DFT results

When ZnSnAs2 (I-42d) is measured, the band gap is 0.73 eV. G0W0 from r²SCAN predicts that chalcopyrite zinc tin arsenide (space group I-42d, No. 122) (at the r2SCAN+rVV10 geometry) has a theoretical direct gap E_g^dir of 0.68 eV. As measured, Li2ZnSnSe4 (Pc) has a band gap of 2.0 eV (monoclinic). SCAN gives Li2ZnSnSe4 (space group Pc, No. 7) a theoretical direct gap E_g^dir of 1.97 eV. optB86b-vdW gives CaPtO3 (space group Cmcm, No. 63) a theoretical direct gap E_g^dir of 1.33 eV. an optimally tuned hybrid with spin-orbit coupling predicts that tetragonal CsPb2Br5 (space group I4/mcm, No. 140) (at the r2SCAN+rVV10 geometry) has a theoretical direct gap E_g^dir of 4.36 eV. revTPSS predicts that strontium tetraborate (space group Pmn21, No. 31) has a theoretical direct gap E_g^dir of 7.79 eV. r²SCANh predicts that sodium bromate (space group P213, No. 198) has a theoretical direct gap E_g^dir of 6.19 eV. LC-ωPBE predicts that CsYTe3O8 (space group R-3, No. 148) (geometry: r2SCAN) has a theoretical direct gap E_g^dir of 9.86 eV. When CeFe4P12 (Im-3) is measured, the optical gap is 0.23 eV (filled skutterudite, optical). TASK gives skutterudite CeFe4P12 (geometry: r2SCAN) a theoretical direct gap E_g^dir of 0.61 eV. When Tl3PS4 (Pnma) is measured, the band gap is 2.0 eV (from S K emission and absorption edges, error 0.2 eV, X-ray emission and absorption). B3LYP predicts that Tl3PS4 (space group Pnma) (remark: it relaxed far from the starting structure) has a theoretical direct gap E_g^dir of 3.72 eV. HSE06 hybrid DFT gives Li2SO4·H2O (space group P21, No. 4) (geometry: r2SCAN) a theoretical direct gap E_g^dir of 7.70 eV. In experiments on Bi2Hg3S2Cl8 (C2/m), the band gap is 3.26 eV (optical measurement). r²SCAN+rVV10 gives Bi2Hg3S2Cl8 (space group C2/m) a theoretical direct gap E_g^dir of 3.46 eV. an optimally tuned hybrid with spin-orbit coupling gives Ba3ThSe7 (space group Imm2, No. 44) (at the r2SCAN+rVV10 geometry) a theoretical direct gap E_g^dir of 2.33 eV. In the lab, CdS (P63mc) shows a band gap of 2.4 eV (bulk). r²SCAN+D4 predicts that wurtzite cadmium sulphide (space group P63mc, No. 186) has a theoretical direct gap E_g^dir of 1.66 eV. r²SCAN0 predicts that dolerophanite (copper oxysulfate) has a theoretical direct gap E_g^dir of 5.15 eV. As measured, MgCr2O4 (Fd-3m) has a band gap of 2.98 eV (nanostructure). SCAN gives magnesiochromite (magnesium chromite) a theoretical direct gap E_g^dir of 3.20 eV. Measurements on LiB3O5 (Pna21) find a band gap of 7.78 eV (298 K, direct). HSE06 hybrid DFT predicts that LBO (lithium triborate) has a theoretical direct gap E_g^dir of 8.32 eV. DD-r²SCANH with spin-orbit coupling predicts that La3CuO2S3 (space group Pnma) (on the r2SCAN structure) has a theoretical direct gap E_g^dir of 2.09 eV. HSE06 with spin-orbit coupling gives Ag7PbP3S12 (space group P21/c, No. 14) (geometry: r2SCAN) a theoretical direct gap E_g^dir of 2.36 eV. Experiment gives ZnAs2 (P21/c) a band gap of 0.92 eV. DFT (PBEsol) predicts that monoclinic zinc diarsenide has a theoretical direct gap E_g^dir of 0.24 eV. Measurements on CsDyCdSe3 (Cmcm) find a band gap of 2.51 eV (single crystal, (001) face). r²SCANh predicts that CsDyCdSe3 (space group Cmcm) (on the r2SCAN+rVV10 structure) (remark: 4f levels left out) has a theoretical direct gap E_g^dir of 3.26 eV. r²SCAN0 gives Cs3Nb2AsSe11 (space group Cc) (on the r2SCAN+rVV10 structure) a theoretical direct gap E_g^dir of 2.87 eV. r2SCAN meta-GGA gives H-form tetraphosphorus decaoxide a theoretical direct gap E_g^dir of 6.54 eV. PBE0 predicts that CsAg5Te3 (space group P42/mnm, No. 136) has a theoretical direct gap E_g^dir of 1.35 eV. Experiment gives Ag2In2GeSe6 (Cc) a band gap of 1.62 eV (100 K, optical absorption edge). G0W0 from r²SCAN predicts that Ag2In2GeSe6 (space group Cc, No. 9) (at the r2SCAN+rVV10 geometry) has a theoretical direct gap E_g^dir of 1.57 eV.